Simulation summary

Formula	Symmetry	experiment	Functional	Volume [Å^3/atom]
GaN	P6$_{3}$/mmc	GaN (P63mc): volume = 11.52 Å³/atom (diffraction)	PBE+D3(BJ)	9.9